Simulation summary

Hf3Zn3N (Fd-3m, #227), aluminum on the zinc site (Al_Zn) (12-fold site), 1 out of 12 | MACE-MPA-0 (machine-learned potential) | substitutional energy -0.38 eV
ordered Sr0.5Ca0.5Ag (Pmma, #51), neutral strontium interstitial (Sr_i), 32-atom supercell, referenced to the pure elements | DFT-r2SCAN | energy of formation 2.40 eV
(110) Co2Pd2Ni surface (I4mm, #107), thickness t = 3.7 Å | DFT-PBEsol | workfunction 5.02 eV
Hf2Zr2C3O (R-3m, #166), neutral hafnium vacancy (V_Hf), 32-site supercell | DFT-r2SCAN | mean outward displacement of first-shell atoms from the defect site 0.098 angstrom | greatest distance moved by any host atom 0.111 angstrom
Sr4N2HBr (R-3m), C substituting for N, 1 in 8 | DFT-HSE06 (remark: doubtful) | calculated max. energy gap near EF 1.311 eV
(110) Sc2Cu2Sn surface (Cmmm, #65), thickness t = 15.8 Å | r2SCAN+SOC | workfunction 3.32 eV
half-Heusler UNiSn | DFT-PBEsol | lattice constant a 6.296 angstrom [measured: a = 6.407 Å (diffraction)]
IrCuB (Fdd2) | DFT-PBEsol | E_form -0.17 eV/atom
Cd2HgS2Se (I-4m2), As substituting for S, 1 in 10 | DFT-PBEsol (remark: doubtful) | net spin magnetic moment per cell 0.243 μB | largest on-site spin moment 0.040 μB
BaAu2GaGe (P4/nmm, #129) | DFT-r2SCAN | average volume per atom 22.7 Å3/atom
Mg3Ga13 (Amm2, #38), neutral gallium vacancy (V_Ga) (site 1 of 7), 32-site supercell | DFT-HSE06 | density of states within about 0.4 eV of the Fermi energy 0.336 states/eV per atom
BaCuCrAs2 (I-4m2, #119) | PET-OMat-S (machine-learned potential) (remark: without LO-TO splitting) | maximum zone-center phonon frequency (no LO-TO splitting) 239 cm⁻¹